First-principles data

Compound  Space group  Case  Functional  Theoretical smallest valence-to-conduction band gap at the same k-point [eV]  expt.
vacancy-ordered double perovskite Cs2TeCl6  Fm-3m  -2.4% uniaxial strain along [110]  r²SCAN  3.083  -
SrBiO2F  -  sheet  HSE06@PBE  2.122  -
Ga₄Al₂P₃As₃  P3m1, #156  under uniaxial strain of -1% in the [112̄0] direction  HSE06@PBE  1.593  -
ordered In₁.₅Al₀.₅O₃  R3, #146  -  HSE06@PBE  3.156  -
InAlSbAs  Pmm2  -  WC  0.205  -
ordered GaP₀.₅As₀.₅  P3m1, #156  (101̄0) plane strained biaxially by -1%  HSE06@PBE  1.527  GaP0.5As0.5 (alloy, F-43m): smallest direct gap 2.04 eV (polycrystal, 1e+17 carriers per cm³, 300 K, electroreflectance)
GeSi2N4  P21/m  +1% biaxial strain in the (001) plane  GFN1-xTB (tight binding)  3.775  -
BaSnHf₂O₆  Pmm2, #25  -  HSE06@PBE  4.226  -
Ga₃PAsSb  Cm, #8  -  HSE06  0.926  -
HfSnO₄  Pnc2, #30  -  GW (G0W0 from PBE)  4.265  -
β-Si3N4  P63/m  started as P63/m  HSE06@PBE  6.037  Si3N4 (c (cubic), Fd-3m): band gap 4.8 eV
YTaO₄  P4̄m2, #115  -  GW (G0W0 from PBE)  4.019  YTaO4 (C2/c): band gap 5.0 eV (transmittance)